Within GGA-PBEsol, tetragonal perovskite BaTiO₃ is found to have a volume of 12.7 Å³ per atom. In experiments on BaTiO3 (P4mm), the volume is 12.86 Å³/atom (diffraction).
Within r²SCAN, rhombohedral BaTl₂Mo₂O₈ (R-3m) is found to have a volume of 18.0 Å³ per atom.
Within GGA-PBEsol, Hf2TiMoC2N2 (C2) is found to have a volume of 10.9 Å³ per atom.
Within HSE, hexagonal HfTi₂Te₃ (P-62c) is found to have a volume of 21.7 Å³ per atom.
monoclinic RbAuBr₄ (P2₁/c) was studied in PET-MAD-S 1.6 (machine-learned potential), where its volume equals 34.4 Å³ per atom. Experimentally, it has a volume of 33.87 Å³/atom (diffraction).
Within r²SCAN, tetragonal AgCuIn₂Te₄ (I-42m) is found to have a volume of 32.1 Å³ per atom.
cubic K₂NaZnF₆ (Fm-3m) was studied in LDA, where its volume equals 13.2 Å³ per atom.
Within optPBE-vdW, Zr6MnSnPb (P-6) is found to have a volume of 22.0 Å³ per atom.
hexagonal Ti₄AlSiN₂ (P-6m2) was studied in r2SCAN+D3(BJ), where its volume equals 12.4 Å³ per atom.
Within GGA-PBEsol, rhombohedral Sn₂La₃BiPb₂O₁₂ (R3) is found to have a volume of 15.8 Å³ per atom.
Within HSE, perovskite CsCaH₃ is found to have a volume of 19.6 Å³ per atom.
Within SevenNet-l3i5+D3(BJ) (machine-learned potential), monoclinic GdY₃Sc₄O₁₂ (Pm) is found to have a volume of 12.4 Å³ per atom.
Sc5CuSe5S3 (Cm) was studied in HSE, where its volume equals 23.1 Å³ per atom.
Ta3TiC4 (R-3m) was studied in GGA-PBEsol, where its volume equals 10.7 Å³ per atom.
Within r²SCAN, tetragonal BaMgIn₃ (I-4m2) is found to have a volume of 29.5 Å³ per atom.
Within r²SCAN, tetragonal BaSrNiBiO₆ (I-4m2) is found to have a volume of 13.2 Å³ per atom.